First-principles data

At the DFT-PBEsol level, Cd5Sn2S7 (C2/m) (at 2 GPa) shows a volume of 20.3 Å³/atom.

According to r2SCAN+D3(BJ), demicheleite-(Cl) (BiSCl) (Pnma) has a volume of 25.7 Å³/atom. Experimentally, it has a volume of 25.79 Å³/atom (diffraction).

According to DFT-PBEsol, Ti2Ir2Co2MgGa (P-4m2) has a volume of 13.4 Å³/atom.

At the MACE-MPA-0 (machine-learned potential) level, SrCo<sub>3</sub>O<sub>4</sub> (#65) shows a volume of 14.6 Å³/atom.

According to PET-OMAD-S (machine-learned potential), BaZnGa<sub>2</sub> (#63) has a volume of 23.4 Å³/atom.

At the OFR2 level, MgPd<sub>2</sub>Ag (#225) shows a volume of 15.5 Å³/atom.

According to PET-MAD-S 1.6 (machine-learned potential), Mg<sub>4</sub>Sb<sub>2</sub>S (#139) has a volume of 24.0 Å³/atom.

At the r2SCAN+D3(BJ) level, VTeS (P2/m) (spins alternating (010) planes) shows a volume of 21.4 Å³/atom.

At the PET-OMat-S+D3(BJ) (machine-learned potential) level, Cs2AuCuTe2 (C2/m) shows a volume of 41.6 Å³/atom.

At the MACE-MPA-0 (machine-learned potential) level, Li<sub>4</sub>CdN<sub>2</sub> (#12) ((0001) plane strained biaxially by -1.2%) shows a volume of 11.1 Å³/atom.

According to rVV10, C<sub>18</sub>H<sub>10</sub>F<sub>2</sub>N<sub>2</sub>O<sub>4</sub> (#2) (pressurized to 3 GPa) has a volume of 8.8 Å³/atom. In the lab, C18H10F2N2O4 (P-1) at ambient pressure shows a volume of 10.92 Å³/atom (293 K, diffraction).

At the DFT-PBEsol level, Mo<sub>5</sub>Ag<sub>3</sub> (#35) shows a volume of 15.8 Å³/atom.